Computed values

* monoclinic sodium trivanadate (P2_1/m), neutral missing O atom (Va_{O}) (site 1 of 8), supercell size: 48 atoms: DFT (PBEsol) maximum host-atom displacement Δr_max 0.247 Å
* rhombohedral ZnSnSe2 (R3m): PBE+D3(BJ) hole eff. mass (directional harmonic avg.) 0.350 m_0
* orthorhombic Cu3AsSe4 (Fmm2): r2SCAN meta-GGA DOS near E_F (about ±0.4 eV) 0.333 states/eV per atom
* monoclinic gallium niobate(001) slab (C2/m), 6.3 Å thick: DFT (PBEsol) E_vac − E_CBM 3.2 eV
* hexagonal Pb4InMg3Na8 (P-6m2): PET-OMAD-S (machine-learned potential) ΔE_f -0.1 eV atom⁻¹
* covellite copper(II) sulfide (P6_3/mmc): DFT (PBEsol) a-axis length 3.743 Å, lattice parameter c 16.19 Å [expt.: a = 3.794, c = 16.341 Å (diffraction)]
* rhombohedral GaAlIn2O6 (R3), substitutional Zn impurity at the In site (ZnIn) (site 2 of 2), 25% Zn-doped: DFT (PBEsol) a-axis length 5.164 Å, lattice parameter c 13.56 Å, average of the 6 shortest interatomic distances from the doping site 2.113 Å, relative change in volume per atom -1.974 %
* orthorhombic NiCoB (Ima2): DFT (PBE) (remark: doubtful: it includes the strain energy of another functional's geometry) ΔE_f -0.2 eV atom⁻¹